When Y4Sn2Se5 (Immm) (wavelength: 555, thickness: 200) is calculated with r2SCAN, the lowest principal plasma energy is 0.12 eV, the ωp,mid/ωp,max (principal values) is 0.84, the reflectance R at λ = 555 nm is 27 %, the −Re(ε)/Im(ε) at a wavelength of 555 nm is 0.00, the lightness L* is 60 and the color coordinate a* is 3.
We ran optB86b-vdW on Al2Ge (P-3m1) and found that its magnetic moment per atom is 0.00 μB per atom.
We ran r2SCAN on the (001) La5Pb2Ge2 surface (Cmce) and found that its specific surface energy is 0.77 J/m^2.
We ran HSEsol on Mg3Te2Se (Cc) (remark: without LO-TO splitting) and found that its highest phonon wavenumber at q = 0 (without LO–TO splitting) is 293 cm^-1.
When Be5ZnAs2Se3 (Imm2) is calculated with r2SCAN+rVV10, the bulk modulus B is 81 GPa.
When nickel chromate (Cmcm) is calculated with HSE06, the frequency of the most intense IR-active phonon with the HSE06 hybrid functional is 803 cm^-1, the HSE06 integrated intensity of the strongest infrared band is 1658 km/mol per formula unit, the ΣI_IR/V (all modes, HSE06) is 61.37 km/mol per Å³, the HSE06 intensity of the strongest IR band as a share of the total IR intensity is 38 % and the ω_max(Γ) in HSE06 without LO-TO splitting is 1032 cm^-1. Measurements on it find a highest zone-centre phonon of 925 cm⁻¹ (powder, infrared absorption).
We ran r2SCAN on the (001) Cs2LuGaO4 surface (P1) (remark: may be polar) and found that its specific surface energy is 0.64 J/m^2.
When Ba2NbO4 (I4/mmm) is calculated with r2SCAN, the volume is 16.1 Å³ per atom.
We ran r2SCAN+rVV10 on ZnRh2Te4 (Fd-3m) and found that its crystallographic density Dx is 7.46 g cm⁻³, its E_compound − E_competing phases is 52 meV/atom and its energy of cohesion is 3.77 eV per atom.
When K8Bi3Ta5O24 (R3) is calculated with HSE06, the volume is 16.0 Å³ per atom.
We ran r2SCAN+rVV10 on TlHg3Cd3SnAs3Se12 (R3) and found that its G is 10 GPa and its Young's modulus is 26 GPa.
When CoN (F-43m) is calculated with r2SCAN+rVV10, the volume is 9.5 Å³ per atom.
We ran Meep, on r2SCAN on RuBe3 (I4/mmm) and found that its contrast for dense lines and spaces on the mask is 95.5 % and its reticle-induced offset in best focus between two pitches is 5.3 nm.
We ran HSE06 on MnPd3O8 (R-3m) and found that its volume is 12.3 Å³ per atom.
We ran r2SCAN on ScZr3N (Pm-3m) and found that its volume is 19.1 Å³ per atom.
When YAgS2 (P3m1) is calculated with r2SCAN, the volume is 23.4 Å³ per atom.
We ran r2SCAN+D4 on Zr2TeO6 (P21/c) (remark: without LO-TO splitting) and found that its highest phonon wavenumber at q = 0 (without LO–TO splitting) is 800 cm^-1.
We ran AMSET without the carriers' screening of phonons (r2SCAN's bands fitted to HSE06's, with spin-orbit coupling) on KSnSb (P63mc) (temperature: 600, bands: hse06, carriers: electrons, doping: 19) and found that its μn at 600 K from AMSET is 113 cm²/Vs, its second-best-axis μn at 600 K computed with AMSET is 138 cm²/Vs, its ratio of POP to total scattering rate for electrons in the pristine crystal at T = 600 K is 84 %, its 1/τ_POP (electrons, pure crystal, 600 K) is 52.9 per ps, its electron drift mobility μ computed using AMSET at a carrier density of 10¹⁹ cm⁻³ and 600 K is 92 cm²/Vs and its electrical conductivity σ calculated with AMSET for 10¹⁹ cm⁻³ electron doping at 600 K is 147 S/cm.
We ran r2SCAN+D4 on LiSc(TeO3)2 (R3) and found that its volume is 15.1 Å³ per atom.
We ran G₀W₀@r2SCAN (with r2SCAN's spin-orbit coupling added) on ZnAlBiTe (P3m1) and found that its computed smallest direct gap from G0W0 with spin-orbit coupling is 0.66 eV and its smallest vertical gap minus band gap by single-shot GW including spin-orbit effects is 0.00 eV.
We ran r2SCAN on Li3Pd4Be16Al (R3m) and found that its 300 K resistivity of 8-nm-wide square nanowires from r2SCAN, corrected for spin-orbit interaction where applicable is 52.3 μΩ-cm, its τ_Drude (300 K, r2SCAN, SOC-corrected where applicable) is 23.8 fs, its phonon-limited resistivity at 77 K from the Ziman formula (r2SCAN, including any spin-orbit correction) is 1.70 μΩ-cm, its unscreened free-carrier plasma energy (r2SCAN meta-GGA, any SOC correction included) is 2.80 eV, its phonon-limited TCR at 300 K is 0.487 % per K and its resistivity along the most resistive direction divided by that along the least resistive (r²SCAN, any spin-orbit correction included) is 1.02.
We ran r2SCAN+U on CsFeF6 (Cmmm) and found that its volume is 16.9 Å³ per atom.
We ran HSE06 on LaY(BH4)6 (Fm-3) and found that its computed band gap Eg is 5.99 eV.
When Sm9Ga4 (I4/m) is calculated with r2SCAN, the formation energy is -0.47 eV per atom.